When GaSO3Cl2F [P-1] is calculated with DFT-HSE06, the computed bandgap energy is 5.76 eV.

We ran a learned potential, quasi-harmonic to first order, on a structure that the potential relaxed and DFT didn't on CuSn [P63/mmc] and found that its linear thermal expansion coefficient α<sub>c</sub> at 300 K calculated with a machine learning interatomic potential is 15.0 ppm/K.

When TcReO<sub>6</sub> [Fm-3m] (spin-orbit: if heavy) is calculated with the bands' velocities (r2SCAN, with PBEsol's spin-orbit correction), the unscreened plasma frequency (r2SCAN, spin-orbit corrected where applicable) is 5.45 eV.

When Mo<sub>7</sub>NbAsSe [P4mm] is calculated with r2SCAN+D4, the E<sub>f</sub> is -0.14 eV/atom.

We ran DFT-PBEsol on LiSrO [P4/nmm] and found that its magnetization M is 0.00 μB/atom.

When GaLuO<sub>3</sub> [P6<sub>3</sub>cm] is calculated with DFT-HSE06, the computed E<sub>g</sub> (direct) is 4.64 eV and the bandgap calculated with spin–orbit coupling (SOC) is 4.60 eV.

We ran r2SCAN+D4 on GeS [R3m] and found that its volume per atom is 20.8 Å³ per atom. Measurements on GeS (Pnma) find a volume of 20.48 Å³/atom (diffraction).

We ran DFT-HSE06 on Y<sub>7</sub>LaO<sub>12</sub> [C2/c] (remark: without LO-TO splitting) and found that its highest phonon wavenumber at q = 0 (without LO–TO splitting) is 591 1/cm.

We ran DD-r2SCANH with spin-orbit coupling on Ca3CdO4 [Pm-3m] and found that its computed bandgap energy is 3.71 eV.

We ran DFT-r2SCAN on RaAg2GeO4 [I222] and found that its high-frequency dielectric constant ε<sub>∞</sub> (r2SCAN) is 4.41.

We ran DFT-r2SCAN on LuOF [F-43m] and found that its magnetization M is 0.00 μB/atom.

When SrFe2O4 [Pnma] (gap: HSE06, wavelength: 193, thickness: 500) is calculated with r2SCAN+U, the computed Kane parameter E<sub>p</sub> for the transition across the lowest direct bandgap is 0.01 eV.

When the (211) surface plane of Co<sub>4</sub>ZrLu [F-43m] (NM calculation) is calculated with DFT-PBEsol, the surface energy is 2.51 J/m^2.

When SnZnBeGeAs<sub>4</sub> [I-4] is calculated with Kwant, on bands from HSE06 with spin-orbit coupling, the forward peak current density of the tunnel junction is 1.5 log₁₀ of A/cm², the zero-bias tunneling resistance is -3.4 log₁₀ of Ω cm² and the tunnelling current at a reverse bias of 0.3 V is 4 log₁₀ of A/cm².

We ran DFT-r2SCAN on Sc5O4N [I4/m] and found that its magnetization M is 0.00 μB/atom.

We ran DFT-HSE06 on NbKS<sub>2</sub> [P-6m2] and found that its computed E<sub>g</sub> (direct) is 1.64 eV.

When AlSiCN [R3m] (temperature: 300, grain: 20) is calculated with DFT-r2SCAN, the largest principal value of the r2SCAN BTE lattice thermal conductivity tensor at 300 K is 278.25 W m⁻¹ K⁻¹, the isotope-pure κ<sub>ph</sub> at T = 300 K, averaged over directions (BTE, r2SCAN) is 268.93 W m⁻¹ K⁻¹, the relative weight of four-phonon processes in the scattering of heat-conducting phonons at 300 K (r2SCAN Boltzmann transport) is 1.4 %, the thermal-conductivity-weighted median phonon mean free path at 300 K from r2SCAN BTE calculations is 232.1 nm, the lattice thermal conductivity along the a axis at 300 K from the Boltzmann transport equation with r2SCAN is 278.25 W m⁻¹ K⁻¹ and the κ<sub>lat</sub>,b (300 K, BTE, r2SCAN) is 278.25 W m⁻¹ K⁻¹.

We ran r2SCAN+D4 on the (110) surface plane of BF<sub>13</sub>SeOC<sub>2</sub> [P1] and found that its surface energy is 0.08 J/m^2.

We ran DFT-r2SCAN on Lu<sub>7</sub>SbSe<sub>7</sub> [F-43m] and found that its E<sub>f</sub> is -1.83 eV/atom.

When Re<sub>3</sub>TaHf<sub>2</sub> [P4<sub>3</sub>32] is calculated with r2SCAN, intrinsic part, bands filled at 300 K, the spin Hall conductivity (r2SCAN) is -606 ħ/e S/cm and the r2SCAN spin Hall conductivity with spin polarization parallel to the spin current is 0 ħ/e S/cm.

When the (101) surface plane of ordered Hf<sub>0.5</sub>Zr<sub>0.5</sub>Al<sub>3</sub> [P4/mmm] is calculated with DFT-PBEsol, the work function φ is 4.37 eV.

We ran DFT-r2SCAN on the (111) surface plane of VB<sub>3</sub> [C2/m] and found that its surface energy is 2.59 J/m^2.

When Co<sub>2</sub>VTiCaSb<sub>3</sub> [P3m1] (temperature: 300) is calculated with Boltzmann equation in PET-MAD, on a structure that the potential relaxed and DFT didn't, the wave-like tunneling fraction of κ<sub>L</sub> at 300 K from the Boltzmann transport equation with a machine learning potential is 2.44 %, the relative weight of the four-phonon channel in the scattering of phonons that carry heat, from MLIP-based Boltzmann transport at 300 K is 6.7 %, the phonon mean free path at 50% cumulative lattice thermal conductivity at 300 K (BTE, machine-learning potential) is 39.6 nm, the MLIP lattice thermal conductivity in the a direction at 300 K from the phonon BTE is 6.43 W m⁻¹ K⁻¹, the phononic thermal conductivity κ<sub>ph</sub> parallel to the crystallographic b axis at 300 K from the BTE with a machine learning potential (MLP) is 6.43 W m⁻¹ K⁻¹ and the MLIP-based BTE lattice thermal conductivity along c at 300 K is 3.57 W m⁻¹ K⁻¹.

When ordered In<sub>0.5</sub>Ga<sub>0.5</sub>N [Pna2<sub>1</sub>] is calculated with DFT-r2SCAN, the incompressibility is 166 GPa.

When RhPO<sub>4</sub> [Cmcm] is calculated with DFT-r2SCAN, the incompressibility is 143 GPa.

When Ti<sub>4</sub>C<sub>3</sub>N [R-3m] is calculated with DFT-r2SCAN, the r2SCAN resistivity of a square wire of width 8 nm at 300 K, including any spin-orbit correction is 30.3 μΩ-cm, the τ<sub>Drude</sub> (300 K, r2SCAN, SOC-corrected where applicable) is 18.1 fs, the phonon-limited resistivity at 77 K from the Ziman formula (r2SCAN, including any spin-orbit correction) is 0.58 μΩ-cm, the unscreened plasma frequency (r2SCAN, spin-orbit corrected where applicable) is 4.42 eV, the phonon-limited TCR at 300 K (r2SCAN, including any SOC correction) is 0.522 % per K and the electrical resistivity anisotropy ratio (max/min) is 1.67.

When wurtz-stannite GaCd<sub>2</sub>AgS<sub>4</sub> is calculated with HSE06+D3, the computed E<sub>g</sub> (direct) is 2.32 eV, the mass per unit volume is 4.85 g/cm³ and the formation energy with respect to competing phases is 0 meV/atom. As measured, it has a band gap of 2.28 eV (single crystal, 297 K, optical absorption edge) and a density of 4.7557 g/cm³ (orthorhombic, X-ray density).

We ran DFT-HSE06 on half-Heusler NiLuSb [F-43m] and found that its computed bandgap energy is 0.34 eV.

We ran DFT-r2SCAN on Ca<sub>2</sub>BAsN<sub>4</sub> [I-4] and found that its mass per unit volume is 4.11 g/cm³, its formation energy with respect to competing phases is 182 meV/atom and its crystal binding energy relative to isolated atoms is 4.82 eV/atom.

When NOBF<sub>4</sub> [Pnma] is calculated with HSE06+D3, the computed bandgap energy is 4.95 eV.

When Cd<sub>3</sub>Li<sub>2</sub>Te<sub>4</sub> [P-43m] is calculated with r2SCAN+rVV10, the volume per atom is 30.7 Å³ per atom.

We ran DFT-r2SCAN on Cu3GaS4 [P2221] and found that its incompressibility is 88 GPa.